Within PBE, InAu<sub>2</sub>Sb [P-6m2] is found to have a mean atomic volume of 23.6 A^3/atom.

rutile tin dioxide was studied in GW (G0W0 from PBE), where its computed minimum vertical band gap equals 2.405 eV. As measured, SnO2 (P42/mnm) has a band gap of 3.5 eV (n-type electrode).

Within WC, ZnIn<sub>2</sub> [Fm-3m] (remark: without LO-TO splitting) is found to have a maximum zone-center phonon frequency (no LO-TO splitting) of 137 cm^-1.

HfVN<sub>2</sub> [R3m] was studied in rVV10 (remark: doubtful: differences from other cells or methods may come from unequal k-meshes, smearings or other settings), where its largest on-site spin moment equals 1.254 μB.

Within MACE-MPA-0 (machine-learned potential), ZrTaSi<sub>2</sub> [P4/mmm] is found to have an elastic modulus C<sub>44</sub> of 38.55 GPa, a Poisson's ratio (Hill) of 0.258, a longitudinal sound speed in the polycrystalline material of 5.500 km s⁻¹, a shear sound speed (polycrystalline) of 3.143 km s⁻¹ and a Debye temperature from elastic constants of 397.2 K.

Within PET-OMat-S (machine-learned potential), B<sub>2</sub>NP [P3m1] (remark: without LO-TO splitting) is found to have a maximum zone-center phonon frequency (no LO-TO splitting) of 960 cm^-1.

Within PBEsol, Sr<sub>2</sub>TeS [P4/mmm] is found to have a shear sound speed (polycrystalline) of 2.458 km s⁻¹ and a Debye temperature from elastic constants of 256.3 K.

CaC2 [I4/mmm] (at 5 GPa) was studied in PBEsol (remark: without LO-TO splitting), where its maximum zone-center phonon frequency (no LO-TO splitting) equals 1875 cm^-1. Experimentally, CaC2 (I4/mmm) at ambient pressure has a highest zone-centre phonon of 1858 cm⁻¹ (Raman).

hexagonal close-packed magnesium (at 2 GPa) was studied in r²SCAN, where its computed band gap equals 0.00 eV. Measurements on Mg (hex, P63/mmc) at ambient pressure find a band gap of 0 eV (a metal, no gap).

L12 TiRh<sub>3</sub> was studied in PBEsol, where its unit-cell edge length a equals 3.799 Å, its calculated density equals 10.80 g/cm³, its average nearest-neighbor distance ⟨d<sub>NN</sub>⟩ equals 2.686 Å and its average distance from Ti to its 12 nearest neighbors equals 2.686 Å. In experiments on it, a = 3.821 Å (AuCu3 type) and the density is 10.51 g/cm³.

LiGa<sub>2</sub> [Fm-3m] was studied in PET-MAD-S 1.6 (machine-learned potential) (remark: without LO-TO splitting), where its maximum zone-center phonon frequency (no LO-TO splitting) equals 432 cm^-1.

beta-cristobalite silica [I-42d] (-1.5% (001) biaxial strain) was studied in BKS (force field) (remark: doubtful), where its strain energy equals 0.680 meV per atom and its average in-plane normal stress (+ tensile, − compressive) equals -0.312 GPa.